Calculated properties

We ran DFT-PBE on ZrHf2SiO8 [Pmmm] and found that its mean atomic volume is 11.8 Å^3/atom.
We ran DFT-PBEsol on triclinic Li₆Sb₂Se₅S [P1] and found that its mean atomic volume is 21.7 Å^3/atom.
When rutile titanium(IV) oxide [P4₂/mnm] is calculated with DFT-PBEsol, the mean atomic volume is 10.3 Å^3/atom. Measurements on it find a volume of 10.41 Å³/atom (diffraction).
We ran WC on a rhombohedral GaInO₃(11-20) slab [R3c] (5.3 Å film) and found that its computed Eg^dir is 1.411 eV. In the lab, bulk GaInO3 (β-Ga2O3 type, C2/m) shows a band gap of 3.3 eV (approximate).
We ran DFT-r2SCAN on tetragonal ordered CoGe₀.₄Si₀.₆ [P4/mmm] and found that its total magnetic moment per atom is 0.39 μ_B/atom.
When tetragonal Cs₄CaPbSn₂Br₁₂ [I4/mmm] is calculated with DFT-PBE (remark: doubtful: the cell and its end members may not have kept one structure), the energy relative to the composition-weighted average of Cs₂PbSnBr₆ and Cs₂CaSnBr₆ in their P4/mmm forms is 1.795 meV atom⁻¹.
We ran DFT-PBEsol on the neutral tellurium vacancy (6-fold site) in a sheet of GeIn₂Te₄ (28-atom cell) (remark: doubtful) and found that its workfunction is 4.84 eV.
We ran DFT-r2SCAN on a two-dimensional (2D) nanosheet of hexagonal HfSe₂ (hafnium(IV) selenide) [P6₃/mmc] (4 layers) (remark: doubtful: the cell may not be fully relaxed) and found that its electron affinity χ is 5.66 eV.
We ran DFT-PBE on a magnesium dopant on a thallium site in tetragonal thallium indium telluride (1 in 8) and found that its lattice constant a is 8.676 Å, its length of lattice vector c is 7.323 Å, its ⟨d⟩ from the doped site to its 10 NNs is 3.534 Å and its volume change per atom is -0.397 %.
We ran DFT-PBE on a tetragonal TaRu₂Al(110) slab [P4/mmm] (8.8 Å film) and found that its nearest-neighbor distance averaged over all atoms is 2.613 Å, its slab thickness between the outermost nuclei is 6.779 Å and its separation of the closest pair of atoms is 2.560 Å.
We ran DFT-r2SCAN on monoclinic SnPbSi₄C₃Ge₃ [Cm] and found that its N(E) within ~0.4 eV of EF is 0.260 states/eV per atom.
We ran SevenNet-l3i5 (machine-learned potential) on Ga2ScAlO6 [Cm] and found that its bulk modulus K is 153 GPa.
We ran MACE-MPA-0 (machine-learned potential) on orthorhombic lanthanum scandium oxide [Pnma] and found that its mean atomic volume is 13.5 Å^3/atom. Experimentally, it has a volume of 13.31 Å³/atom (diffraction).
We ran SevenNet-l3i5 (machine-learned potential) on the (11-20) surface of O3-type NaCrS2 [R-3m] (5.3 Å film) and found that its E_surf is 0.67 J/m2.
When a two-dimensional (2D) nanosheet of BiSb₃Se₄Te₂ is calculated with WC (remark: doubtful: it includes the strain energy of another functional's geometry), the mixing energy relative to isostructural Bi₂Se₂Te and Sb₂Se₂Te sheets is 1.866 meV atom⁻¹.
When rhombohedral NaLi₃Nb₄O₁₂ [R3] is calculated with DFT-PBE, the E_form is -2.58 eV atom⁻¹.
When cubic MgZnIn₄O₈ [F-43m] is calculated with DFT-r2SCAN, the bulk modulus K is 152 GPa.
We ran DFT-PBE on V substituting for Hf in HfSnO4 [I41/amd] (1 in 4) and found that its computed widest gap in the density of states around EF is 1.153 eV and its computed HOMO-LUMO gap is 0.256 eV.
We ran DFT (LDA) on a neutral C interstitial in Ti2HfCN2 [P3m1] (24-atom cell) and found that its N(E) within ~0.4 eV of EF is 0.341 states/eV per atom.
We ran PBE+D3(BJ) on a two-dimensional (2D) nanosheet of trigonal AsSbCl₃I₃ [P3] (2 layers) and found that its computed E_gap is 2.04 eV.
When GaSc3N4 [Pmm2] is calculated with DFT-PBE, the lattice constant a is 3.627 Å, the b is 4.521 Å, the length of lattice vector c is 6.373 Å, the ρ is 4.141 g cm⁻³, the nearest-neighbor distance averaged over all atoms is 2.081 Å and the average distance between Ga and its 5 nearest neighbours is 2.144 Å.
When Sn substituting for Ga in Ga4AsN3 [P-43m] (1 in 16) is calculated with DFT-PBEsol, the energy of substitution is 0.81 eV.
We ran DFT (LDA) on chalcopyrite silver gallium ditelluride and found that its G_VRH is 19.84 GPa, its E_VRH is 53.10 GPa, its elastic stiffness coefficient c11 is 72.65 GPa, its elastic stiffness coefficient c12 is 46.70 GPa, its elastic stiffness coefficient c13 is 46.24 GPa and its elastic stiffness coefficient c33 is 68.57 GPa.
We ran DFT (LDA) on the (100) surface of GeSc2Te4 [I-4m2] (8.7 Å film) and found that its valence band maximum below the vacuum level is 4.93 eV.
When hexagonal MnFe₃ [P-6m2] is calculated with SevenNet-0 (machine-learned potential), the E_form is -0.06 eV atom⁻¹.
When an antimony dopant on a germanium site (site 3 of 8) in trigonal Ge₂Si [P3m1] (4.17% Sb) is calculated with DFT-r2SCAN, the lattice constant a is 3.961 Å, the length of lattice vector c is 19.57 Å, the ⟨d⟩ from the doped site to its 4 NNs is 2.594 Å and the volume change per atom is 1.736 %.
We ran DFT-r2SCAN on Mn substituting for Zn (site 2 of 3) in MgZn3O4 [Cm] (1 in 12) and found that its total magnetic moment per cell is 5 μB and its maximum local spin moment is 3.970 μB.
We ran DFT-PBEsol on monoclinic ordered Hf₁.₅Zr₁.₅N₂ [Cm] and found that its N(E) within ~0.4 eV of EF is 0.585 states/eV per atom.
We ran DFT-PBEsol on a neutral O vacancy (site 2 of 2) in Li2TaNbO6 [R3] (40-atom cell) and found that its average nearest-neighbor outward relaxation at the defect site is 0.054 Å and its largest host-atom relaxation distance is 0.130 Å.
We ran DFT-r2SCAN on the neutral nitrogen vacancy (next to 1 Nb and 4 Ti) in hexagonal TiNbCN [P-6m2] (36-atom cell) and found that its N(E) within ~0.4 eV of EF is 0.454 states/eV per atom.
We ran PET-OMat-S (machine-learned potential) on a C40 vanadium disilicide(0001) slab [P6₄22] (10.5 Å film) and found that its E_surf is 1.98 J/m2.
When a neutral C interstitial in Zr2TaNbN4 [P-6m2] (32-atom cell) is calculated with DFT-PBE, the largest host-atom relaxation distance is 0.713 Å.